DFT results

OFR2 run on TiPd in P4/nmm finished: volume = 15 Å³ per atom [lab value: TiPd (Pm-3m): volume = 16.08 Å³/atom (diffraction)]
PET-OMat-S (machine-learned potential) run on TiCo2Si6 in P-3m1 finished: volume = 14 Å³ per atom
r2SCAN run on Ni2Pd4Co3In3 in P3m1 finished: volume = 15 Å³ per atom
HSE06 run on NaAu3HfTe4 in P-43m finished: volume = 31 Å³ per atom
PBEsol run on ZrRh8 in I4/mmm finished: volume = 14 Å³ per atom
r2SCAN run on AlB2 in P6/mmm finished: volume = 8 Å³ per atom
PBEsol run on BaPdF5 in Immm, +0.5% biaxial strain in the (001) plane finished: volume = 19 Å³ per atom
r2SCAN run on ordered Hg0.25Mg0.75S in R3m finished: volume = 23 Å³ per atom
rVV10 run on AtIBr2 in Cmc21, at 2 GPa finished: volume = 35 Å³ per atom
PET-OMat-S (machine-learned potential) run on Zr2TaMoGe2 in Pmc2_1 finished: volume = 18 Å³ per atom
r2SCAN run on ordered K0.25Na0.75I in Cmmm finished: volume = 36 Å³ per atom
r2SCAN run on MgPtNiIn in F-43m, uniaxially strained by +1% along [111] finished: volume = 16 Å³ per atom
r2SCAN run on TiCu2Al5 in I4/mmm finished: volume = 14 Å³ per atom
LDA run on Mg3S2Se in R3m finished: volume = 23 Å³ per atom
AM05 run on Co2CuSn in Fm-3m finished: volume = 13 Å³ per atom
PBEsol run on CoSn2 in I4/mcm, -0.8% biaxial strain in the (100) plane finished: volume = 18 Å³ per atom [lab value: unstrained CoSn2 (I4/mcm): volume = 18.42 Å³/atom (diffraction)]